BaCdO₂ [No. 123] / LDA (remark: doubtful) / DOS near EF (about ±0.4 eV): 0.121 states/eV per atom
B2 nickel monoaluminide / GGA-PBEsol / DOS near EF (about ±0.4 eV): 0.425 states/eV per atom / shear modulus (VRH average): 79.21 GPa / Young's modulus (Voigt–Reuss–Hill average): 206.2 GPa / C11: 224.1 GPa / C12: 147.5 GPa / C44: 128.3 GPa; vs observed: shear modulus 71.5 GPa (polycrystal, 295 K), Young's modulus 206 GPa (B2), C11 199 GPa, C12 135.4 GPa (single crystal), C44 116 GPa
face-centered cubic platinum / rSCAN (remark: doubtful: the average over energy may be far from the value at the Fermi level itself, and can even change the other way) / DOS near EF (about ±0.4 eV): 1.468 states/eV per atom
B2 ruthenium aluminide [No. 221] / GGA-PBEsol / DOS near EF (about ±0.4 eV): 0.739 states/eV per atom
Cu3Au-type PtCu₃ / GGA-PBE / DOS near EF (about ±0.4 eV): 0.414 states/eV per atom
Zr₂VB₆ [No. 166] / GGA-PBEsol / DOS near EF (about ±0.4 eV): 0.265 states/eV per atom / shear modulus (VRH average): 226.5 GPa / Young's modulus (Voigt–Reuss–Hill average): 525.4 GPa / maximum phonon frequency at Γ (simulation cell): 851.4 cm^-1 / ΔH_mix relative to ZrB₂ (P6/mmm) and VB₂ (P6/mmm): 87.04 meV atom⁻¹ / Poisson's ratio (Hill): 0.160
Ta3Nb [Fm-3m] / GGA-PBE / DOS near EF (about ±0.4 eV): 1.296 states/eV per atom
CsCl-type OsAl / GGA-PBEsol / DOS near EF (about ±0.4 eV): 0.672 states/eV per atom / shear modulus (VRH average): 128.5 GPa / Young's modulus (Voigt–Reuss–Hill average): 330.2 GPa / C11: 376.8 GPa / C12: 195.3 GPa / C44: 162.2 GPa
antiperovskite La₃InN [No. 221] / GGA-PBE / DOS near EF (about ±0.4 eV): 0.573 states/eV per atom
CsCl-type rhodium aluminide / GGA-PBE / DOS near EF (about ±0.4 eV): 0.299 states/eV per atom / directionally averaged bare plasma frequency: 4.848 eV / direction-averaged ρλ: 17.14 10⁻¹⁶ Ω m²
B2 YZn / LDA (remark: doubtful: the average over energy may be far from the value at the Fermi level itself, and can even change the other way) / DOS near EF (about ±0.4 eV): 0.918 states/eV per atom
Hf₃TiN₄ [No. 221] / revPBE / DOS near EF (about ±0.4 eV): 0.364 states/eV per atom
Li₇Zn [No. 187] / PW91 / DOS near EF (about ±0.4 eV): 0.422 states/eV per atom
Al₂Mo [No. 140], constrained to the Al₂Cu lattice / GGA-PBEsol / DOS near EF (about ±0.4 eV): 0.638 states/eV per atom
RuRhAl2 [P4/mmm], 2 + 2 superlattice / GGA-PBEsol / DOS near EF (about ±0.4 eV): 0.415 states/eV per atom
Al [Fm-3m] / GGA-PBEsol (remark: doubtful) / DOS near EF (about ±0.4 eV): 0.406 states/eV per atom
AlB2-type zirconium diboride / GGA-PBEsol / DOS near EF (about ±0.4 eV): 0.093 states/eV per atom / shear modulus (VRH average): 240.6 GPa / Young's modulus (Voigt–Reuss–Hill average): 546.7 GPa / C11: 584.6 GPa / C12: 59.01 GPa / C13: 130.5 GPa; vs observed: shear modulus 220 GPa (ceramic), Young's modulus 450 GPa (ceramic), C11 567.8 GPa (single crystal, 300 K), C12 57 GPa (hexagonal), C13 121 GPa (hexagonal)
hexagonal hafnium diboride / GGA-PBE / DOS near EF (about ±0.4 eV): 0.090 states/eV per atom
TaTiC2 [P4/mmm] / SCAN (remark: doubtful) / DOS near EF (about ±0.4 eV): 0.273 states/eV per atom
CaAg [No. 123] / PW91 / DOS near EF (about ±0.4 eV): 0.667 states/eV per atom
SrHg [No. 221] / LDA / DOS near EF (about ±0.4 eV): 0.626 states/eV per atom
pyrite-type nickel diarsenide / GGA-PBEsol / DOS near EF (about ±0.4 eV): 0.284 states/eV per atom
cubic scandium nitride / GGA-PBEsol / DOS near EF (about ±0.4 eV): 0.040 states/eV per atom / shear modulus (VRH average): 166.5 GPa / Young's modulus (Voigt–Reuss–Hill average): 396.7 GPa / C11: 429.9 GPa / C12: 106.3 GPa / C44: 169.8 GPa
hcp cadmium [No. 194] / GGA-PBE / DOS near EF (about ±0.4 eV): 0.285 states/eV per atom
Mg₃PbS₄ [No. 221] / LAK / DOS near EF (about ±0.4 eV): 0.014 states/eV per atom / ΔH_mix relative to PbS (Fm3̄m) and MgS (Fm3̄m): 218.8 meV atom⁻¹
Mg₂AgAu [No. 123] / vdW-DF-C09 / DOS near EF (about ±0.4 eV): 0.286 states/eV per atom
B1 zirconium carbide / GGA-PBE / DOS near EF (about ±0.4 eV): 0.161 states/eV per atom
β-cobalt aluminide / LDA / DOS near EF (about ±0.4 eV): 0.471 states/eV per atom
BeAl₂Rh₃ [No. 164] / LDA / DOS near EF (about ±0.4 eV): 0.189 states/eV per atom / ΔH_mix relative to BeRh (Pm3̄m) and AlRh (Pm3̄m): -23.05 meV atom⁻¹
Li [Fm-3m] / LDA / DOS near EF (about ±0.4 eV): 0.482 states/eV per atom
Y₂BiAs [No. 123] / GGA-PBEsol / DOS near EF (about ±0.4 eV): 0.129 states/eV per atom / shear modulus (VRH average): 41.52 GPa / Young's modulus (Voigt–Reuss–Hill average): 103.8 GPa / maximum phonon frequency at Γ (simulation cell): 192.3 cm^-1 / ΔH_mix relative to YAs (Fm3̄m) and YBi (Fm3̄m): 91.28 meV atom⁻¹ / Poisson's ratio (Hill): 0.251
fcc iridium [No. 225] / GGA-PBEsol / DOS near EF (about ±0.4 eV): 0.938 states/eV per atom / shear modulus (VRH average): 243.2 GPa / Young's modulus (Voigt–Reuss–Hill average): 603.7 GPa / C11: 645.8 GPa / C12: 259.6 GPa / C44: 283.9 GPa; vs observed: shear modulus 214 GPa, Young's modulus 510 GPa, C11 580 GPa (single crystal, 300 K), C12 242 GPa (fcc, 298 K), C44 256 GPa (single crystal, 300 K)